With GLLB-SC, we obtain for In₃Al₂GaP₃As₃ [No. 8] (-2% uniaxial deformation along [001]) a mean electron effective mass of 0.11 m_e.
Calculations on SnGe₅ [No. 44] (+2.4% biaxial strain parallel to (100)) with GFN1-xTB (tight binding) yield an energy relative to the unstrained cell of 11.11 meV/atom and a mean in-plane stress, positive in tension of 2.814 GPa.
Calculations on MnRu₃ [No. 123] with PBEsol (remark: doubtful) yield a formation energy of 0.1 eV/atom.
With PET-MAD-S 1.6 (machine-learned potential), we obtain for Sr₂HfZrO₆ [No. 123] (external pressure of 4 GPa) a volume of 14 Å³/atom.
Calculations on Pb₅Si₃ [No. 160] with LAK yield a density of states within about 0.2 eV of the Fermi level of 0.144 states/eV per atom.
With r2SCAN, we obtain for ZnCdGeSiO₆ [No. 146] a formation energy of -2.0 eV/atom.
Calculations on B2 nickel monoaluminide [No. 221] with SevenNet-l3i5 (machine-learned potential) yield a shear modulus (Hill average) of 45.23 GPa, a Young's modulus (Hill average) of 124.2 GPa, an elastic constant C11 of 190.8 GPa, an elastic constant C12 of 148.7 GPa, an elastic constant C44 of 75.08 GPa and a Poisson's ratio (Hill average) of 0.373. When it is measured, the shear modulus is 71.5 GPa (polycrystal, 295 K), the Young's modulus is 188 GPa, the C11 is 204.6 GPa (single crystal), the C12 is 135.4 GPa (single crystal), the C44 is 112 GPa (B2, single crystal, 298 K) and the Poisson's ratio is 0.31 (single crystal, aggregate average of measured single-crystal constants).
With HSE06@PBE, we obtain for carbon (C) [No. 227] a calculated smallest direct gap of 6.943 eV. In the lab, it shows a smallest direct gap of 7.4 eV (diamond, single crystal, 300 K, type IIa, optical).